Calculated properties

Formula	Space group	System	lab value	Theory	Remark	Result
Cd2InSbO2	I4/mmm	-	-	MACE-MPA-0 (machine-learned potential)	-	energy of formation -0.65 eV per atom
TiSiO4	Cmmm	-	-	PBE	-	hole mass (harmonic mean over directions) 1.914 m_e
CuZnCl4	P-4m2	-	-	PBE+D3(BJ)	-	energy of formation -0.84 eV per atom
ordered Hf0.5Zr0.5O2	I41/a	-	-	PBE	doubtful: it includes the strain energy of another functional's geometry	energy relative to the P21/c structure 15.33 meV/atom
zircon-type BiVO4	-	+2.4% strain applied along the [110] axis	unstrained BiVO4 (I41/amd): volume = 14.63 Å³/atom (diffraction)	LDA	-	volume 14.1 Å³ per atom
CrFe2Al	Fm-3m	-	saturation moment per atom = 0.3952 μB (2 K, SQUID)	PBE	-	net moment 0.24 μB per atom
Rb2PbCdCl6	P4/mmm	-	-	HSE06	-	computed band gap 1.98 eV
WAs	P63mc	-	-	PBE	doubtful: it includes the strain energy of another functional's geometry	energy of formation 0.46 eV per atom